BC8 Sn was studied in PET-MAD-S 1.6 (machine-learned potential), where its cell volume per atom equals 32.2 Å³ per atom. When Sn (I41/amd) is measured, the volume is 27.05 Å³/atom (diffraction). L12 Pt₃Zn [Pm3̄m, #221] was studied in DFT-PBE, where its cell volume per atom equals 15.2 Å³ per atom. When it is measured, the volume is 14.75 Å³/atom (diffraction). Within rigid-ion Morse (force field), O4 Si1 Ti1 [C2, #5] is found to have a cell volume per atom of 20.0 Å³ per atom. TiO2 [P42/nmc] was studied in DFT-PBE, where its cell volume per atom equals 10.2 Å³ per atom. In experiments on TiO2 (P42/mnm), the volume is 10.41 Å³/atom (diffraction). Within PET-OMAD-S (machine-learned potential), Ti2NbCN2 [Amm2] (+0.5% biaxial strain in the (100) plane) is found to have a cell volume per atom of 10.0 Å³ per atom. Within DFT-r2SCAN, stannite Cu₂HgGeS₄ (under biaxial strain of +2% in the (001) plane) is found to have a cell volume per atom of 20.2 Å³ per atom. As measured, unstrained Cu2HgGeS4 (I-42m) has a volume of 19.84 Å³/atom (diffraction). PtNi7Si8 [Cm] was studied in rev-vdW-DF2, where its cell volume per atom equals 12.6 Å³ per atom. Within CHGNet 0.3.0+D3(BJ) (machine-learned potential), Ce2 O6 Zr1 [P3̄m1, #164] (under biaxial strain of +1.6% in the (0001) plane) is found to have a cell volume per atom of 12.8 Å³ per atom. ordered Ge₁.₅Sn₁.₅N₄ [Pm, #6] (+2% strain applied along the [001] axis) was studied in DFT-PBE, where its cell volume per atom equals 15.0 Å³ per atom. Ba4Co2P3Cl3 [C2/m] was studied in DFT-PBEsol, where its cell volume per atom equals 28.0 Å³ per atom. β-tin Ge [I41/amd] was studied in PET-OMat-S (machine-learned potential), where its cell volume per atom equals 19.3 Å³ per atom. Measurements on Ge (Fd-3m) find a volume of 22.64 Å³/atom (298 K, diffraction). Within PET-OMAD-S (machine-learned potential), Ir2 P3 Ru1 Sc3 [Amm2, #38] (under biaxial strain of +2% in the (010) plane) is found to have a cell volume per atom of 15.1 Å³ per atom. Within r²SCAN+SOC, B2 RuAl [Pm-3m] is found to have a cell volume per atom of 13.3 Å³ per atom. Measurements on RuAl (Pm-3m) find a volume of 13.39 Å³/atom (diffraction). Within DFT (LDA), Cd2Hg2S3Se [Pmm2] is found to have a cell volume per atom of 25.2 Å³ per atom. Fe4Co [Fmmm] was studied in SevenNet-0 (machine-learned potential) (remark: doubtful: it relaxed to a cell whose proportions differ from the given one's by over 8%), where its cell volume per atom equals 10.7 Å³ per atom. MnFeCo [I4mm] (-1% uniaxial strain along [110]) was studied in BLYP (remark: doubtful), where its cell volume per atom equals 11.3 Å³ per atom. Within DFT (LDA), Bi1 Ge2 S8 Sb3 [R3m, #160] is found to have a cell volume per atom of 22.0 Å³ per atom. Within DFT-PBE, ScTaO4 [P-4m2] is found to have a cell volume per atom of 10.8 Å³ per atom. C3 Ge2 Si5 [I4̄m2, #119] (under biaxial strain of -1.5% in the (001) plane) was studied in SevenNet-0 (machine-learned potential) (remark: doubtful: it relaxed to a cell whose proportions differ from the given one's by over 8%), where its cell volume per atom equals 13.8 Å³ per atom. TaNbO5 [Pm] (+1% uniaxial strain along [100]) was studied in PET-MAD-S 1.6 (machine-learned potential), where its cell volume per atom equals 13.8 Å³ per atom. ordered In₀.₅Al₀.₂₅Ga₀.₂₅P₀.₇₅As₀.₂₅ [Pmm2, #25] (at a pressure of 2 GPa) was studied in SevenNet-0+D3(BJ) (machine-learned potential), where its cell volume per atom equals 22.7 Å³ per atom. S5 Se1 Sn6 [Amm2, #38] (at a pressure of 1 GPa) was studied in PET-OMAD-S (machine-learned potential), where its cell volume per atom equals 22.9 Å³ per atom. Within DFT-PBE, ordered NiGe₀.₅Si₀.₅ [Pmn2₁, #31] (-1.2% strain applied along the [001] axis) is found to have a cell volume per atom of 12.9 Å³ per atom. In2Al3As5 [R3m] was studied in SevenNet-0 (machine-learned potential), where its cell volume per atom equals 25.9 Å³ per atom.